Computed values

samarium molybdenum oxide (Sm<sub>7</sub>Mo<sub>7</sub>O<sub>30</sub>) in P-1, No. 2 / r²SCAN+U / shear elastic modulus 36 GPa / elastic modulus (E) 96 GPa
Sm<sub>4</sub>Si<sub>2</sub>O<sub>7</sub>Te<sub>3</sub> in I4<sub>1</sub>/amd, No. 141 / r²SCANh / ion-clamped dielectric constant 5.90 / min. optical phonon freq. (Γ point) 22 cm⁻¹ / highest zone-centre phonon wavenumber with the longitudinal-optical (LO) correction 984 cm⁻¹
bismuth iron chromium oxide in P2<sub>1</sub>, No. 4 / r²SCAN+U / calculated minimum vertical gap between the valence and conduction bands 2.02 eV [experiment: Bi2FeCrO6 (alloy, R3c): band gap = 2.7 eV (film, optical transmission)]
zinc titanium molybdenum oxide (ZnTiMoO<sub>6</sub>) in R3, No. 146 / r²SCANh / formation energy per atom -2.3 eV/atom